DFT results

Task: estimate the LDA result for Pd4AuCuSn2 (space group Pmmm, no. 47) ((001) in-plane biaxial strain of -1.5%).
Answer: volume 15.4 Å³ per atom

Q: What does BLYP give for Ca6SbP5 (space group P31m, no. 157)?
A: The volume is 27.1 Å³ per atom.

Task: estimate the BEEF-vdW result for MgLa2 (space group I4/mmm, no. 139) (P = 3 GPa).
Answer: volume 30.7 Å³ per atom

Measurements on Mg2SiO4 (Pnma) find a volume of 10.34 Å³/atom (diffraction).
Q: What does r²SCAN give for magnesium orthosilicate (space group Cmc2_1, no. 36)?
A: The volume is 8.6 Å³ per atom.

Q: What does PBEsol give for Mn3Co (space group P-4m2)?
A: The volume is 10.3 Å³ per atom.

In experiments on Ca2RuO4 (Pbca), the volume is 12.69 Å³/atom (diffraction).
Q: What does MACE-MPA-0 (machine-learned potential) give for dicalcium ruthenate (space group I4/mmm, no. 139)?
A: The volume is 12.9 Å³ per atom.

Q: What does PBEsol give for magnesium polonide (space group F-43m, no. 216)?
A: The volume is 36.5 Å³ per atom.

Task: estimate the PBEsol result for IrIn2BiO8 (space group Cmmm) (+1.6% biaxial strain in the (001) plane).
Answer: volume 13.1 Å³ per atom

Q: What does HSE06 give for Cs3Rb3Bi2 (space group P3m1, no. 156)?
A: The volume is 55.6 Å³ per atom.

Task: estimate the HSE06 result for Ti2CoNiGe2 (space group Pmc2_1, no. 26).
Answer: volume 13.5 Å³ per atom

Q: What does r²SCAN give for TiSn3S6Se2 (space group C2)?
A: The volume is 23.8 Å³ per atom.

Q: What does r²SCAN give for Hg2SeTe (space group I2_12_12_1, no. 24)?
A: The volume is 32.5 Å³ per atom.